First-principles data

compound & space group & case & method & remark & result & measured \\
\hline
NbLiO2 & P6_3/mmc, no. 194 & +2% biaxial strain in the (10-10) plane & SOGGA & without LO-TO splitting & maximum zone-center phonon frequency (no LO-TO splitting) 692 cm⁻¹ & - \\
ordered Cd0.6Hg0.4Te & R3m, no. 160 & - & r2SCAN meta-GGA & doubtful: the gap is so narrow that the bands may be inverted & average electron effective mass 0.03 m0 & - \\
V2WC3 & Amm2, no. 38 & - & DFT (PBEsol) & - & lowest zone-centre optic mode frequency (negative when imaginary) 145.3 cm⁻¹ & - \\
w-BN & P63mc & +0.5% biaxial strain in the (11-20) plane & PET-OMat-S (machine-learned potential) & - & directionally averaged lattice thermal conductivity κ_L at room temperature 585.7 W/(m K); lattice thermal conductivity κ_⊥ (normal to c) at room temperature 602.1 W/(m K); lattice thermal conductivity parallel to c (300 K) 552.9 W/(m K); direction-averaged lattice contribution to the thermal conductivity at room temperature with every element isotopically pure 1105 W/(m K) & unstrained BN (P63/mmc): thermal conductivity 3.3 W/(m K) (along c, 295 K, thermoreflectance); unstrained BN (h-BN, P63/mmc): thermal conductivity 602 W/(m K) (in the basal plane, 298 K, trilayer, uncertainty 247); unstrained BN (zincblende, F-43m): thermal conductivity 7.6 W/(cm K) (298 K) \\
Ga2Cu3Ag & P3m1, no. 156 & - & r2SCAN meta-GGA & - & formation energy from the elements 0.1 eV atom⁻¹ & - \\
In3As2 & P-3m1, no. 164 & - & HSE03 & - & DOS near E_F (about ±0.2 eV) 0.302 states/eV per atom & - \\
Ni4Pt & I4/m, no. 87 & -4.5% uniaxial strain along [110], other dimensions held & HSE06 hybrid DFT & - & computed VBM–CBM gap 0.0 eV & - \\
ordered Sc0.4Ga0.2Al0.4N & R3m, no. 160 & - & DFT (PBEsol) & without LO-TO splitting & maximum zone-center phonon frequency (no LO-TO splitting) 730 cm⁻¹ & - \\
Lu3Se2SF3 & R32 & - & DFT (PBEsol) & - & formation energy from the elements -2.8 eV atom⁻¹ & - \\
Ag2RbFrTe2 & P-3m1, no. 164 & on the lattice of FrKAg2Te2 & r2SCANh & - & computed VBM–CBM gap 1.5 eV & - \\
AsTeCl & P63mc & - & rev-vdW-DF2 & - & C13 15.64 GPa; C33 35.57 GPa; C44 13.91 GPa; VRH Poisson's ratio 0.249 & - \\
CsRbLiRhBr6 & P3m1 & -1.5% biaxial strain in the (11-20) plane & WC & - & computed minimum vertical band gap 1.366 eV & - \\